Simulation summary

crystal & symmetry & system & theory & remark & result & experimental value \\
\hline
B2NP & P3m1, No. 156 & - & PET-OMAD-S (machine-learned potential) & - & VRH shear modulus G 163.9 GPa; Young's modulus E in the Hill approximation 392.4 GPa; c11 382.4 GPa; c12 87.06 GPa; c13 106.8 GPa; c33 629.4 GPa & - \\
wurtzite CdS & - & - & r2SCAN+D4 & - & ΔEf -0.83 eV/atom & formation enthalpy -149 kJ/mol (give or take 0.021, at 298 K, by oxide melt solution calorimetry) \\
FeAg3 & Pm-3m, No. 221 & - & r2SCAN meta-GGA & not the ground state & density of states within about 0.4 eV of the Fermi energy 0.950 states/eV per atom; spin polarisation of the electronic states near the Fermi level -71.87 %; largest on-site spin moment 3.088 μ_B & - \\
ZrW2 & Fd-3m & +1% biaxial strain in the (110) plane & MACE-MPA-0 (machine-learned potential) & - & cell volume per atom 19.0 Å³/atom & unstrained ZrW2 (Fd-3m): volume 18.40 Å³/atom (diffraction) \\
BAl3As4 & R3m, No. 160 & - & PET-OMAD-S (machine-learned potential) & - & K0 77 GPa & - \\
fcc Al & - & -1% uniaxial strain along [001] & DFT (PBE) & - & cell volume per atom 16.4 Å³/atom & unstrained Al (Fm-3m): volume 16.60 Å³/atom (diffraction) \\
Ta3Ru2Al & P4/mmm, No. 123 & - & DFT (PBEsol) & - & K0 201 GPa & - \\
TiSiN & I-4m2, No. 119 & - & PW91 & - & density of states within about 0.2 eV of the Fermi energy 0.741 states/eV per atom & - \\